## AlB2-type NbB2 in P6/mmm, +3.6% shear strain between [11-20] and [0001]
BLYP results
lowest optical phonon frequency at Γ (imaginary shown as negative): 358.9 cm^-1

## GaCdSc2 in Fm-3m, using the Sc2ZnGa cell parameters
OFR2 results
average DOS within approximately ±0.2 eV of the Fermi level: 0.729 states/eV per atom
Fermi-surface average of vF: 2.758 10⁵ m/s

## ordered Sn1.5Si1.5Pb in P3m1, using the Sn3Ge2Si3 cell parameters
r²SCAN results
remark: without LO-TO splitting
highest phonon wavenumber at q = 0 (without LO–TO splitting): 396 cm^-1

## VTl2F6 in Fm-3m, [111] axis strained uniaxially by -0.8%
optB88-vdW results
spin polarisation near the Fermi level: 100 %
largest on-site spin moment: 0.954 μB

## Li5NbO5 in C2/m
r²SCAN results
calculated band gap: 3.59 eV

## Zn4BeS3Te2 in R3m, biaxially strained by +2% in the (10-10) plane
r²SCAN results
lowest optical phonon frequency at Γ (imaginary shown as negative): 36.17 cm^-1

## ZnNiBaBr6 in P312
GGA-PBEsol results
remark: without LO-TO splitting
highest phonon wavenumber at q = 0 (without LO–TO splitting): 190 cm^-1

## sulfur dioxide (SO2) in P2_12_12_1
r2SCAN+D3(BJ) results
remark: without LO-TO splitting
highest phonon wavenumber at q = 0 (without LO–TO splitting): 1335 cm^-1
experiment: SO2 (Aea2): highest zone-centre phonon = 1322 cm⁻¹ (infrared absorption)

## Zn3CaS2Se2 in Amm2
GGA-PBEsol results
remark: doubtful
mean high-frequency relative permittivity: 6.648
n∞ (orientational average): 2.578

## Cu2Pd in C2/m, [100] axis strained uniaxially by +1.2%
GGA-PBEsol results
remark: without LO-TO splitting
highest phonon wavenumber at q = 0 (without LO–TO splitting): 248 cm^-1

## Hg4CdSe3Te2 in Imm2, biaxially strained by +1.6% in the (001) plane
SOGGA results
strain energy: 1.706 meV per atom
average of the two in-plane principal stresses (tension taken as positive): 0.580 GPa

## B4NP2As in Pmm2
GFN1-xTB (tight binding) results
remark: without LO-TO splitting
highest phonon wavenumber at q = 0 (without LO–TO splitting): 876 cm^-1

## Zn2Ni2WTi in P-3m1
GGA-PBEsol results
enthalpy of formation: -0.17 eV per atom

## Zn2Mg2Ba in Cmmm
r²SCAN results
enthalpy of formation: -0.06 eV per atom

## WCo in P4/mmm
r²SCAN results
average DOS within approximately ±0.2 eV of the Fermi level: 0.508 states/eV per atom
Fermi-surface average of vF: 6.029 10⁵ m/s
direction-averaged Drude plasma frequency: 6.600 eV
unscreened plasma energy in the basal plane: 7.065 eV
Drude plasma energy ħω_p along the c axis: 5.554 eV
direction-averaged resistivity scaling figure of merit (ρ0λ): 7.797 10⁻¹⁶ Ω m²

## ZnNbSc2 in P4/mmm, biaxially strained by -1.2% in the (100) plane
GGA-PBEsol results
lowest optical phonon frequency at Γ (imaginary shown as negative): 119.3 cm^-1

## Ir2CuRu in Fm-3m
r²SCAN results
remark: doubtful: two programs disagree under PBEsol
magnetization M: 0.78 μB per atom

## Hf2SnSSe5 in Cm
HSE06+D3(BJ) results
effective mass of electrons: 0.35 m_e

## beta-tellurium trioxide, [0001] axis strained uniaxially by +3%
r²SCAN results
volume: 11.6 A^3/atom
experiment: unstrained TeO3 (R-3c): volume = 11.35 Å³/atom (diffraction)

## Mg2BaP2 in I4/mmm
r²SCAN results
remark: without LO-TO splitting
highest phonon wavenumber at q = 0 (without LO–TO splitting): 352 cm^-1

## BiMg4SbAs2O12 in Amm2
LDA results
hole conductivity effective mass (directional harmonic mean): 3.087 m_e

## CuZr4 in I4/mmm
HSE06 results
remark: without LO-TO splitting
highest phonon wavenumber at q = 0 (without LO–TO splitting): 195 cm^-1

## SbSeBr in P3m1
HSE06+D3 results
largest normal-mode wavenumber at the simulation cell's Brillouin-zone center: 218.5 cm^-1

## Si7C5 in P31m
PET-OMAD-S (machine-learned potential) results
enthalpy of formation: -0.04 eV per atom

## CaCsCO3F in P-6m2, using the CsSrCO3F cell parameters
GGA-PBEsol results
remark: without LO-TO splitting
highest phonon wavenumber at q = 0 (without LO–TO splitting): 1430 cm^-1

## C3IN in P2_1/m
r2SCAN+rVV10 results
calculated direct gap Eg,dir: 3.599 eV

## Pd2Au in Fm-3m
HSE12 results
average DOS within approximately ±0.4 eV of the Fermi level: 1.002 states/eV per atom
largest normal-mode wavenumber at the simulation cell's Brillouin-zone center: 186.6 cm^-1

## ScPtAl in P-62m
r²SCAN results
volume: 17.5 A^3/atom

## LuMgNO in Pmma
r2SCAN+D3(BJ)-ATM results
hole conductivity effective mass (directional harmonic mean): 0.499 m_e

## Ta3CrMo2 in P4/mmm
PET-OMat-S (machine-learned potential) results
remark: without LO-TO splitting
highest phonon wavenumber at q = 0 (without LO–TO splitting): 255 cm^-1

## AlMo in Fd-3m
HSE06 results
calculated band gap: 0.00 eV

## AuPdCa2 in Fm-3m, biaxially strained by -0.5% in the (110) plane
GGA-PBEsol results
volume: 21.7 A^3/atom